First-principles data

crystal; symmetry; system; functional; remark; result; experiment
Cu2Pt3; P-3m1; -; EAM (force field); -; "shear modulus (Hill average) 31.63 GPa; Young's modulus (Hill average) 90.22 GPa; elastic constant C11 248.7 GPa; elastic constant C12 214.8 GPa; elastic constant C13 159.2 GPa; elastic constant C33 277.0 GPa"; -
PbSi2; P3m1; -; GGA-PBE; -; volume 27 Å³/atom; -
CuO2; Cmcm; at 5 GPa; r²SCAN+D3(BJ); -; volume 9 Å³/atom; CuO2 (Fmmm) at ambient pressure: volume = 18.93 Å³/atom (diffraction)
HfW₂N₃; P3̄m1; -; GGA-PBEsol; -; volume 10 Å³/atom; -
Sc₂GaN₃; P3̄m1; [112̄0] axis strained uniaxially by -2.4%; GGA-PBEsol; -; mean transverse strain 0.667 %; -
CuAu-type InGaP₂; -; -; GLLB-SC; -; theoretical band gap 1.6 eV; InGaP2 (phase not stated): band gap = 1.83 eV (p-type layer in tandem cell)
Cd₃Zn₃S₅Se; P3m1; -; MACE-MPA-0 (machine-learned potential); -; "shear modulus (Hill average) 19.81 GPa; Young's modulus (Hill average) 53.09 GPa; elastic constant C11 87.26 GPa; elastic constant C12 38.94 GPa; elastic constant C13 35.44 GPa; elastic constant C33 105.6 GPa"; -
Na₂TaNbO₆; R3̄; -; GGA-PBEsol; -; volume 12 Å³/atom; -
PtCu5; P-3m1; -; EAM (force field); without LO-TO splitting; highest zone-center phonon frequency 272 cm-1; -
AlScTa2O8; P2; -; GGA-PBE; -; theoretical smallest direct gap 3.851 eV; -
SiO₂; Pna2₁; -1.5% (001) biaxial strain; GGA-PBE; -; mean electron effective mass 0.54 m_e; SiO2 (amorphous): electron mass = 0.5 m_e (film, tunnelling effective mass, thermally grown thin oxide, Fowler-Nordheim tunnelling)
Co2Si; P63/mmc; -; MACE-MPA-0 (machine-learned potential); -; volume 11 Å³/atom; Co2Si (Pnma): volume = 10.89 Å³/atom (diffraction)
cubic SrMnO₃; -; at 4.5 GPa; DFT-LDA; -; net magnetic moment 0.6 μB/atom; -
brookite (TiO₂); -; -; LAK; -; theoretical smallest direct gap 2.820 eV; band gap = 3.0 eV (brookite)
GaAl₄Sb₅; Imm2; -; GGA-PBEsol; -; volume 29 Å³/atom; -
PdS₂; P3̄m1; at 3 GPa; optB88-vdW; doubtful; mean Fermi velocity 4.417 10⁵ m/s; -
Ti₃AlO₆; R3; -; GGA-PBE; doubtful: it includes the strain energy of another functional's geometry; formation energy -2.9 eV/atom; -
PbAl₂ZrO₆; R32; -; B3LYP; -; theoretical band gap 3.8 eV; -
Si₅Ge₄Sn; R3m; (0001) biaxial strain, ε∥ = +1.6%, ε⊥ = 0; GGA-PBE; -; "density of states within about 0.2 eV of the Fermi level 0.066 states/eV per atom; energy relative to the unstrained cell 5.484 meV/atom; mean in-plane stress, positive in tension 2.467 GPa"; -
TaWSe₄; -; freestanding sheet, at the lattice parameters of TaWS₄; r2SCAN meta-GGA; -; work function 5.5 eV; -
SiC; P6̄m2; -; SCAN; -; "density of states within about 0.2 eV of the Fermi level 0.261 states/eV per atom; mean Fermi velocity 11.51 10⁵ m/s"; -
In6Se5S; -; sheet; GGA-PBEsol; doubtful; electron affinity 4.4 eV; -
Pb₂ZrNbO₆; P4/mmm; -; GGA-PBEsol; -; "density 8.421 g/cm³; mean distance to the nearest neighbour 2.198 Å; lattice constant a 4.090 Å; lattice constant c 8.188 Å; mean distance from the Nb site to its 6 nearest neighbours 2.028 Å"; -
zinc-blende GaAs; F-43m; -; GGA-PBE; -; formation energy -0.3 eV/atom; formation enthalpy = -71 kJ/mol (298 K)